Simulation summary

[MS2] B1 BaSe: computed direct band gap = 2.498 eV [lab value: smallest direct gap 3.66 eV (NaCl structure, 2 K, at X)]
[HSE06@PBE] NaNO2 (Imm2), +1% biaxial strain in the (010) plane: computed direct band gap = 4.546 eV [lab value: unstrained NaNO2 (Imm2): optical gap 3.22 eV (77 K, optical absorption onset)]